- Y2SiSe [#141]: DFT (r2SCAN) volume 24.7 Å³/atom
- CaNiGa6 [P4/mmm]: MACE-MPA-0 (machine-learned potential) volume 18.5 Å³/atom
- CoMn2B2 [#65]: DFT (PBEsol) volume 8.6 Å³/atom
- InZr2N [#194]: hybrid DFT (HSE06) volume 17.3 Å³/atom
- Al5Ti2 [#12]: HISS volume 15.8 Å³/atom
- Al2PtHf6 [#189]: OFR2 volume 19.7 Å³/atom
- ordered CdSe0.2Te0.8 [#160], (0001) biaxial strain, ε = -1%: r²SCAN0 volume 33.1 Å³/atom
- Sr2MnO4 [I4/mmm], -1.2% biaxial strain in the (100) plane: DFT (PBEsol) (remark: not the ground state) volume 12.4 Å³/atom [experiment: unstrained Sr2MnO4 (I4/mmm): volume = 12.80 Å³/atom (diffraction)]
- Ru2Cu2Zn3Cd [Fmmm]: AM05 volume 13.4 Å³/atom
- Mg3Se2Te [#44]: SevenNet-0 (machine-learned potential) volume 29.1 Å³/atom
- ordered Mg0.5Zn0.5O [#166], under uniaxial strain of -0.8% in the [0001] direction: MACE-MPA-0 (machine-learned potential) volume 9.9 Å³/atom
- SrCa2PbSe4 [P2/m]: AM05 volume 27.6 Å³/atom
- Y3HfN4 [Cmmm]: DFT (PBEsol) volume 13.4 Å³/atom
- YAlGe [Cmcm]: DFT (r2SCAN) volume 22.6 Å³/atom [experiment: volume = 20.31 Å³/atom (diffraction)]
- CdPb4STe4 [#160]: DFT (r2SCAN) volume 31.7 Å³/atom
- ordered Be2Zr0.5Ti0.5 [#71], (001) biaxial strain, ε = +1%: SOGGA volume 12.4 Å³/atom
- Y6C3Se2S [C2/m]: vdW-DF3-opt1 volume 19.3 Å³/atom
- TiGeO4 [I-4m2]: SevenNet-l3i5 (machine-learned potential) volume 11.4 Å³/atom
- kotulskite (PdTe) [#194], (10-10) biaxial strain, ε = +2.4%: PET-MAD-S 1.6 (machine-learned potential) volume 22.2 Å³/atom [experiment: unstrained PdTe (P63/mmc): volume = 21.17 Å³/atom (diffraction)]
- AlYSi [#189]: DFT (PBEsol) volume 19.0 Å³/atom [experiment: AlYSi (Cmcm): volume = 19.57 Å³/atom (diffraction)]
- In2BN2P [#44]: PET-OMat-S (machine-learned potential) volume 14.5 Å³/atom
- argutite (GeO2): PBEsol+D3(BJ) volume 9.4 Å³/atom [experiment: volume = 9.26 Å³/atom (diffraction)]
- Zn2Si [Fm-3m]: vdW-DF2 volume 19.3 Å³/atom
- AuCs2Br [#160]: PET-MAD-S 1.6 (machine-learned potential) volume 47.6 Å³/atom
- Ni3FeZr8 [#89]: DFT (r2SCAN) volume 18.4 Å³/atom
- HgCaO2 [#166], under uniaxial strain of +4.5% in the [11-20] direction: PET-OMAD-S (machine-learned potential) volume 17.4 Å³/atom
- Zr3SnCGe3 [#156]: MS-B86bl volume 20.9 Å³/atom
- Pt2Ag3 [Immm]: DFT (r2SCAN) volume 16.3 Å³/atom
- AlV4TiC2 [#187]: hybrid DFT (HSE06) volume 11.9 Å³/atom
- Rb3ClBr2 [#164], under 0.5 GPa pressure: DFT (PBEsol) volume 37.1 Å³/atom
- BaSeSO6 [#146], (0001) biaxial strain, ε = +1.6%: HSE06+D3 volume 23.5 Å³/atom
- BiTa2Li3O9 [#164]: MACE-MPA-0 (machine-learned potential) volume 13.3 Å³/atom